Cu3Au-type HfPt3
functional: PBEsol
electronic DOS in a window of about ±0.2 eV centered on the Fermi energy: 0.065 states/eV per atom
isotropic shear modulus μ (Hill approximation): 125.7 GPa
isotropic Young's modulus in the Voigt–Reuss–Hill (VRH) scheme: 324.4 GPa
elastic stiffness c11: 393.5 GPa
elastic stiffness c12: 191.0 GPa
elastic stiffness c44: 145.2 GPa

As1 Ga1 In1 Sb1 (Cm), at 0.5 GPa
functional: r2SCAN
length of lattice vector a: 14.33 Å
length of lattice vector b: 4.316 Å
cell length c: 7.479 Å
calculated density: 5.559 g/cc
avg. NN distance rNN: 2.566 Å
d_min(Ga–first shell): 2.466 Å

Al2 Fe2 Y1 (I4/mmm), magnetic ordering: ferromagnetic
functional: LDA
remark: doubtful: it includes the strain energy of another functional's geometry
formation energy: -0.22 eV per atom

Ba2 La1 O6 Sb1 (Fm-3m)
functional: HSE06
remark: doubtful
mh* (harmonic average over directions): 1.661 m_0

Ga4 Sb2 Sn1 Te1 (Fmm2), +0.8% (001) biaxial strain
functional: r2SCAN
length of lattice vector a: 8.796 Å
length of lattice vector b: 26.33 Å
cell length c: 12.31 Å
calculated density: 5.375 g/cc
avg. NN distance rNN: 2.650 Å
d_min(Sn–first shell): 2.608 Å

Br2 Sn1 (Pnma), ε_[001] = -3%, uniaxial
functional: MS1
calculated VBM–CBM gap: 2.63 eV
experimental value: unstrained Br2 Sn1 (Pnma): band gap 3.4 eV (powder, 300 K, diffuse reflectance)

Bi2 O3 (P-42_1c), ε_[110] = -0.5%, uniaxial
functional: HSE06
calculated lowest direct band-gap energy E_dir: 2.817 eV
energy relative to the unstrained structure: 0.160 meV per atom
σ_uniaxial (tensile > 0): -0.362 GPa
experimental value: unstrained Bi2 O3 (β, tetragonal, P-421c): band gap 2.58 eV

Ir2 Rh1 S8 (P-1)
functional: PBEsol
electronic DOS in a window of about ±0.4 eV centered on the Fermi energy: 0.353 states/eV per atom

ZrRu3N4 (Cmmm), at 12 GPa
functional: r2SCAN
electronic DOS in a window of about ±0.2 eV centered on the Fermi energy: 0.827 states/eV per atom

Hg2 Mg2 Te5 Zn1 (R3m), ordered R3m structure with 12% unlike-atom pairs
functional: PBEsol
mean atomic volume: 32.8 Å3/atom

Ca3Mg2Li2P4 (P-3m1)
functional: GW (G0W0@HSE06)
strong-absorption onset (α = 10 μm⁻¹): 3.600 eV
589 nm reflectivity: 21.39 %
index of refraction at 589 nm: 2.721
optical constant k at λ = 589 nm: 0.000
index of refraction at 193 nm: 2.366
optical constant k at λ = 193 nm: 1.991

Cu2 F12 Mg1 (P-4m2), at 2 GPa
functional: r²SCAN+D3(BJ)
calculated VBM–CBM gap: 0.38 eV

C7H7Cl2CuN7 (P-1)
functional: mTASK
total magnetic moment per atom: 0.04 μ_B/atom

C1 Se2 (Pbcn), at 6 GPa
functional: r²SCAN+D3(BJ)
length of lattice vector a: 5.516 Å
length of lattice vector b: 7.047 Å
cell length c: 6.549 Å
calculated density: 4.435 g/cc
avg. NN distance rNN: 1.685 Å
average distance from the Se site to its first coordination shell: 1.685 Å

Ce2Ir3PdSi4 (P-4m2), at 10 GPa
functional: PBEsol
remark: doubtful
maximum atom-resolved spin moment: 0.000 μB

Mo1 P2 (Pa-3)
functional: TPSS
remark: doubtful: it includes the strain energy of another functional's geometry
total energy with respect to the C2/m structure: 692.0 meV per atom

Ag2 Bi2 O4 Se2 Zr1 (I4/mmm), +1.5% (001) biaxial strain
functional: mBJ
electron effective mass: 0.28 m_0

Y6FeBi2 (P-62m)
functional: PBEsol
total magnetic moment per atom: 0.05 μ_B/atom

Y4AsSb2Se (P2/m)
functional: HISS
calculated VBM–CBM gap: 0.00 eV

B2 N1 P1 (Pmn2_1)
functional: SOGGA11
isotropic shear modulus μ (Hill approximation): 204.5 GPa
isotropic Young's modulus in the Voigt–Reuss–Hill (VRH) scheme: 476.3 GPa
νH: 0.165
empirically predicted hardness HV: 30.88 GPa
longitudinal acoustic velocity (polycrystalline average): 12.49 km s⁻¹
polycrystalline transverse sound velocity: 7.914 km s⁻¹

Br3 In1 K1 (R3)
functional: LDA
formation energy: -1.40 eV per atom

Co1 Mn1 Sn1 Zr1 (F-43m)
functional: RPA@r²SCAN
formation energy: -0.25 eV per atom

Co1 Ir1 Mg1 Sn1 (F-43m), fixed MgRuIrSn cell
functional: MACE-MPA-0 (machine-learned potential)
longitudinal acoustic velocity (polycrystalline average): 4.096 km s⁻¹
polycrystalline transverse sound velocity: 2.099 km s⁻¹
Debye temperature (elastic): 278.1 K

F1 H3 Si1 (P2_1/c), +0.75% shear, axes [001] and [010]
functional: r²SCAN+D4
remark: doubtful: the differences between the cells may be largely numerical noise or rounding
calculated lowest direct band-gap energy E_dir: 6.654 eV

Li3 S3 Te1 V1 (R3m)
functional: SevenNet-l3i5 (machine-learned potential)
formation energy: -0.99 eV per atom

S1 Se3 Sn1 W1 (Pm)
functional: r²SCAN+rVV10
formation energy: -0.39 eV per atom

OsF2I2 (Cmmm)
functional: LDA
maximum atom-resolved spin moment: 1.115 μB

Al5 Pt2 Ti3 (P4/mmm)
functional: PBEsol
electronic DOS in a window of about ±0.2 eV centered on the Fermi energy: 0.464 states/eV per atom

Cr1 Hf1 N6 Zr4 (C2/m)
functional: WC
total magnetic moment per atom: 0.13 μ_B/atom

In2 Mo1 N6 W1 (R3)
functional: PBEsol
calculated VBM–CBM gap: 1.27 eV

Ta2FeZn (P4/mmm)
functional: PBEsol
elastic stiffness c13: 150.8 GPa
elastic stiffness c33: 258.3 GPa
elastic stiffness c44: 107.7 GPa
νH: 0.317
longitudinal acoustic velocity (polycrystalline average): 4.773 km s⁻¹
polycrystalline transverse sound velocity: 2.470 km s⁻¹

As1 Ga1 In1 P1 (Pmm2)
functional: TASK
calculated VBM–CBM gap: 1.35 eV